Computed values

formula	symmetry	case	theory	result	experiment
RbHfTi₂N₄	P2₁/m	-	r2SCAN	ρ 6.98 g cm⁻³; E_compound − E_competing phases 78 meV per atom; cohesion energy 5.96 eV per atom; electronic density of states at the Fermi level N(E_F) 0.27 per eV per atom	-
inverse spinel Cd2SnO4	Imma	-	G0W0 from r2SCAN	calculated difference between the direct and fundamental G0W0 band gaps without excitonic effects 0.04 eV	-
NaH2S3	P1	-	r2SCAN+rVV10	V/N 18 Å³ per atom	-
YGeAsTe	R3m	-	r2SCAN+D4	enthalpy of formation -0.9 eV per atom	-
LaAgTa2O7	Imma	-	r2SCAN	V/N 13 Å³ per atom	-
HgBe₃Te₄	Pmn2₁	H at an interstitial site	the study of a defect (r2SCAN+rVV10, against HSE06's band edges)	mid-gap defect formation energy in the most favourable chemical-potential limit 1.97 eV	-
TlVCl₃	P6₃/mmc	-	HSE06	calculated energy gap 3.5 eV	-
Cs₂WO(O₂)F₄	P1	-	HSE06	calculated energy gap 5.0 eV	-
Hf₄Nb₄TlSi₈Sb₄Te₄	Cmmm	-	r2SCAN+rVV10	area-weighted mean surface energy from the Wulff construction 0.63 J/m^2; fractional area of the dominant set of symmetry-equivalent faces on the Wulff polyhedron 68 %; Wulff shape flatness 4.72; elongation of the equilibrium crystal shape 1.01; Wulff shape sphericity Ψ 0.64; energy of formation for a particle 5 nanometres in size -0.455 eV per atom	-
perovskite DyGaO₃	-	(120) facet	r2SCAN	E_surf 1.6 J/m^2	-
TiSn₂O₆	Pbcn	-	HSE06	calculated energy gap 4.4 eV	-
Mg₈MoSn₇Sb₁₆	P-4	(110) facet	r2SCAN+rVV10	E_surf 0.6 J/m^2	-
stibnite Sb₂S₃	Pnma	-	r2SCAN+rVV10	ρ 4.56 g cm⁻³; E_compound − E_competing phases -68 meV per atom; cohesion energy 3.28 eV per atom	density = 4.64 g/cm³ (288 to 298 K), cohesive energy = 3.12 eV per atom (heats of formation)
Ba₃NiP₂	Pnma	-	r2SCAN+rVV10	bulk modulus K 39 GPa	-
HfFe₆Sn₆	P6/mmm	-	r2SCAN	V/N 17 Å³ per atom	-
Hf₄Os₇Ge₆	Im-3m	-	r2SCAN	bulk modulus K 236 GPa	-
Sr3Y(BO3)3	R-3	-	HSE06	V/N 13 Å³ per atom	-
YPS₄	I4₁/acd	-	r2SCAN+rVV10	net magnetic moment μ 0.0 μ_B/atom	-
LaCo₂AsN	Cmcm	(112) facet	PET-MAD	adsorption energy of intact NH₃ from a machine-learned potential, with geometries optimized by the same potential -0.94 eV	-
Be31GeTe32	P-43m	-	r2SCAN	enthalpy of formation -0.4 eV per atom	-
Pt14CuGe	P2	-	r2SCAN	bulk modulus K 250 GPa	-
WS₂	P6₃/mmc	(0001) facet	r2SCAN+rVV10	electron affinity at the semilocal level 4.20 eV; ionization potential (semilocal DFT) 5.07 eV	WS2 (R3m): electron affinity = 3.62 eV (film, 1 layer, inverse photoemission with UPS), ionisation energy = 5.74 eV (film, 1 layer)
KNaTlGaF₆	P4₂/mmc	-	DD-r2SCANH with spin-orbit coupling	DD-r²SCANH direct–fundamental gap difference E_g,dir − E_g 0.06 eV	-
ZrTiTc	P3m1	(01-12) facet	PBEsol	E_surf 2.1 J/m^2	-
Rh₆RuTe₈	P-3m1	(10-11) facet	r2SCAN+rVV10	E_surf 0.8 J/m^2	-
BaPt₄Al₄	P4/nmm	-	r2SCAN	enthalpy of formation -1.0 eV per atom	-
Sc₂Ni₂In	P4/mbm	-	r2SCAN	ρ 6.34 g cm⁻³; E_compound − E_competing phases 14 meV per atom; cohesion energy 4.48 eV per atom; electronic density of states at the Fermi level N(E_F) 0.53 per eV per atom	-
Mg₂Ni₃Cu	R-3m	(01-12) facet, spin-restricted	r2SCAN	E_surf 1.8 J/m^2	-
Ba2GaSbO6	Fm-3m	(211) surface	r2SCAN	E_surf 1.2 J/m^2	-
Hf₇B₁₀N₂	P-6m2	-	r2SCAN	ρ 11.81 g cm⁻³; E_compound − E_competing phases 5 meV per atom; cohesion energy 7.35 eV per atom; electronic density of states at the Fermi level N(E_F) 0.12 per eV per atom	-
LiZrPd	P4/nmm	-	BEEF-vdW	net magnetic moment μ 0.0 μ_B/atom	-
Ta₅NbIr₄Pt₂Al₄Sb₂	C222	temperature: 300	Boltzmann equation in PET-MAD, on a structure that the potential relaxed and DFT didn't	orientationally averaged κ_ph at T = 300 K from the BTE with MLIP force constants 16.38 W m-1 K-1; lattice thermal conductivity along the most conductive direction at 300 K from the Boltzmann transport equation with a machine-learned potential 18.64 W m-1 K-1; lattice thermal conductivity along the least conductive direction at 300 K (BTE, machine-learned potential) 12.42 W m-1 K-1; ratio of maximum to minimum directional lattice thermal conductivity at 300 K from the Boltzmann transport equation with a machine learning interatomic potential 1.50; Tr(κ_L)/3 of the isotope-pure crystal at 300 K from the phonon Boltzmann equation with an ML interatomic potential 16.45 W m-1 K-1; MLIP-predicted mean relative line width of the phonon modes at 300 K from the Peierls-Boltzmann equation 0.33 %	-